When Ru2La3Ba (space group P6/mmm, #191) is calculated with DFT-r2SCAN, the mean atomic volume is 30.4 Å3/atom.
When NbRbO3 (space group R3m, #160) is calculated with DFT-r2SCAN, the mean atomic volume is 13.7 Å3/atom. As measured, NbRbO3 (P-1) has a volume of 17.24 Å³/atom (diffraction).
We ran DFT-r2SCAN on NbEuF6 (space group R-3m, #166) and found that its mean atomic volume is 20.9 Å3/atom.
When PaGaTe (space group I4/mmm, #139) is calculated with DFT-PBEsol, the mean atomic volume is 24.0 Å3/atom.